First-principles data

vdW-DF run on BiSbSeTe2 (Cm), Ge substituting for Bi (next to 3 Se and 3 Te), 1 in 6 finished: computed width of the largest electronic gap close to EF = 0.629 eV, computed E_LUMO − E_HOMO = 0.000 eV
DFT-HSE06 run on Y3BiO7 (P-1), Hf substituting for Bi (site 2 of 2), 1 in 4 finished: computed width of the largest electronic gap close to EF = 2.369 eV, computed E_LUMO − E_HOMO = 2.369 eV, net μ_spin per cell = 1 Bohr magnetons, highest spin moment of any atom = 0.472 Bohr magnetons
HISS run on tetragonal Cd2Hg5Te7 (I-4m2, no. 119) finished: computed width of the largest electronic gap close to EF = 0.641 eV, computed E_LUMO − E_HOMO = 0.641 eV
DFT-HSE06 run on triclinic GaPO2S2 (P1, no. 1), I dopant on a S site (site 1 of 2), 1 out of 12 finished: computed width of the largest electronic gap close to EF = 1.565 eV, computed E_LUMO − E_HOMO = 1.390 eV, net μ_spin per cell = 1 Bohr magnetons, highest spin moment of any atom = 0.127 Bohr magnetons
DFT-PBEsol run on Rb2CdFCl3 (Immm), Na substituting for Rb, 1 in 10 finished: computed width of the largest electronic gap close to EF = 3.408 eV, computed E_LUMO − E_HOMO = 3.408 eV
evGW0@r²SCAN run on trigonal SrPbTeO6 (P312, no. 149), neutral O interstitial, 27-atom supercell finished: computed width of the largest electronic gap close to EF = 3.267 eV, computed E_LUMO − E_HOMO = 3.267 eV
HSE06+D3(BJ) run on gamma-InSe (R3m), Rh substituting for Se (site 2 of 2), 1 in 14 finished: computed width of the largest electronic gap close to EF = 1.190 eV, computed E_LUMO − E_HOMO = 0.000 eV [measured: undoped InSe (γ, R3m): band gap 1.29 eV]
DFT-HSE06 run on zinc-blende gallium phosphide finished: computed width of the largest electronic gap close to EF = 2.380 eV, computed E_LUMO − E_HOMO = 2.380 eV [measured: band gap 2.25 eV (zincblende, 300 K)]
DFT-PBEsol run on Cd2HgZnS4 (P-4m2), P substituting for S (next to 2 Cd and 2 Hg), 1 in 16 finished: computed width of the largest electronic gap close to EF = 0.508 eV, computed E_LUMO − E_HOMO = 0.000 eV
r²SCAN+D3(BJ)-ATM run on monoclinic yttrium disilicate (Y2Si2O7) (P21/m, no. 11), Ti dopant on an Y site, 1 out of 8 (remark: doubtful) finished: computed width of the largest electronic gap close to EF = 2.972 eV
DFT-r2SCAN run on tetragonal titanium disulfide (TiS2) (I4/m, no. 87), neutral S-on-Ti antisite, 36-atom supercell finished: computed width of the largest electronic gap close to EF = 0.699 eV, computed E_LUMO − E_HOMO = 0.699 eV [measured: undoped TiS2 (CdI2 type, P-3m1): band gap 0.3 eV (single crystal)]
GW (G0W0@r²SCAN) run on monoclinic BiTeO3I (P21/c, no. 14) finished: computed width of the largest electronic gap close to EF = 4.082 eV, computed E_LUMO − E_HOMO = 4.082 eV
DFT-r2SCAN run on zircon-type LuVO4 (I41/amd), Pb substituting for Lu, 1 in 6 finished: computed width of the largest electronic gap close to EF = 1.858 eV, computed E_LUMO − E_HOMO = 0.000 eV [measured: undoped LuVO4 (I41/amd): band gap 3.76 eV (optical absorption)]
optB88-vdW run on rhombohedral Ba3W2O9 (R-3c, no. 167), Cs dopant on a Ba site, 1 out of 6 finished: computed width of the largest electronic gap close to EF = 3.399 eV, computed E_LUMO − E_HOMO = 0.257 eV
LMBJ run on trigonal SrCaAg2As2 (P-3m1, no. 164) finished: computed width of the largest electronic gap close to EF = 0.359 eV, computed E_LUMO − E_HOMO = 0.359 eV
DFT-HSE06 run on tetragonal copper indium telluride (CuInTe2) (I-42d, no. 122) finished: computed width of the largest electronic gap close to EF = 1.081 eV, computed E_LUMO − E_HOMO = 1.081 eV [measured: band gap 1.0 eV]